{"compound": "Cd(NH3)I2", "space_group": "Cm, #8", "method": "optB86b-vdW", "exfoliation energy normalised by in-plane area [meV Å⁻²]": 40.1}
{"compound": "CsLa2CuSe6", "space_group": "C2/m", "method": "r²SCAN", "ρ [g/cc]": 5.20, "ΔE vs. competing phases [meV/atom]": -5, "cohesive energy (E_coh) [eV/atom]": 4.27}
{"compound": "LaPtCd", "space_group": "P-62m, #189", "method": "r²SCAN", "total magnetic moment per atom [μB/atom]": 0.0}
{"compound": "Cs2PdBiAs", "space_group": "P2_1/m, #11", "method": "r²SCAN", "V/N [Å3/atom]": 38}
{"compound": "GdCo2Ni2B4", "space_group": "Pmmn", "method": "r²SCAN", "calculated band gap [eV]": 0.0}
{"compound": "Fr2PdBr2Cl2", "space_group": "Cmce, #64", "method": "r2SCAN+rVV10", "formation enthalpy [eV/atom]": -1.5}
{"compound": "CaLa6Zr6F44", "space_group": "R3, #146", "method": "PBE0", "calculated band gap [eV]": 9.4}
{"compound": "RbAu", "space_group": "Pm-3m, #221", "method": "r2SCAN+rVV10", "V/N [Å3/atom]": 33, "experiment": "volume = 34.41 Å³/atom (293 K, diffraction)"}
{"compound": "MgP2O6", "space_group": "I4_122, #98", "method": "GGA-PBE", "formation enthalpy [eV/atom]": -2.3}
{"compound": "LaFeSbO6", "space_group": "P1, #1", "method": "r²SCAN", "formation enthalpy [eV/atom]": -2.2}
{"compound": "AgFe5O8", "space_group": "R-3m", "method": "r2SCAN+U", "calculated band gap [eV]": 0.3}
{"compound": "NaCoGeO4", "space_group": "Cmc21", "method": "r²SCAN", "formation enthalpy [eV/atom]": -1.6}